First-principles data

crystal, symmetry, system, functional, atomic volume [Å³ per atom], measured
Cu2RuS3, Pca21, -, r2SCAN+rVV10, 15, -
CrMn2Pd, "Cmcm, no. 63", -, r2SCAN, 15, -
Nb3Rh2As2, "I4/mmm, no. 139", -, r2SCAN+rVV10, 16, -
Mo5Si2, "C2/c, no. 15", -, r2SCAN, 14, -
NaBaTaReO6, "F-43m, no. 216", -, PBEsol, 13, -
Zr3Sb2O10, "Pc, no. 7", -, r2SCAN, 12, -
MgFe3O4, "Pmn21, no. 31", -, r2SCAN+U, 12, -
Ca3RuO6, "R-3, no. 148", -, r2SCAN, 14, -
Ba2VWO6, "Fm-3m, no. 225", -, HSE06, 13, -
MnPo2, "P-3m1, no. 164", -, r2SCAN+rVV10, 29, -
Co2FeRuS5, "C2/m, no. 12", -, r2SCAN+rVV10, 15, -
NiSnTe3, "Pnma, no. 62", -, r2SCAN+rVV10, 26, -
NaMgZnTa2N5, "Cc, no. 9", -, HSE06, 14, -
ZrP2O5F4, P21/m, -, r2SCAN+rVV10, 13, -
GaMoO2, "P-1, no. 2", -, r2SCAN, 11, -
TaVS2, P63/mmc, -, r2SCAN+rVV10, 15, -
Hf2S5, C2/m, -, r2SCAN+rVV10, 22, -
Mg4Ni2GeO8, "I4/mmm, no. 139", -, r2SCAN, 10, -
KSn4S8, "C2/m, no. 12", -, r2SCAN+rVV10, 25, -
TiVO4, Cmmm, -, r2SCAN+U, 10, -
Co4Si3, "P21, no. 4", -, r2SCAN, 11, -
RuInAs2, "P-3m1, no. 164", -, r2SCAN+rVV10, 19, -
Fe3IrCd, "P4/nmm, no. 129", -, r2SCAN, 14, -
CuO, P4/mbm, -, r2SCAN, 10, CuO (C2/c): volume 10.11 Å³/atom (diffraction)
Ba2VO4, "I4/mmm, no. 139", -, r2SCAN+U, 15, -
Na2CuO2, C2/m, -, r2SCAN+U, 12, -
Cu4MoO5, P4/nmm, -, r2SCAN, 14, -
La2Y2Te7, P-4m2, no spin, r2SCAN+rVV10, 32, -
zeta-V4C3, -, -, r2SCAN, 10, -
YZnGaO4, "Pnma, no. 62", -, r2SCAN, 13, -
FePd2Be3, "P4/mmm, no. 123", -, r2SCAN, 10, -
CoGaAl, "Cc, no. 9", -, r2SCAN, 13, -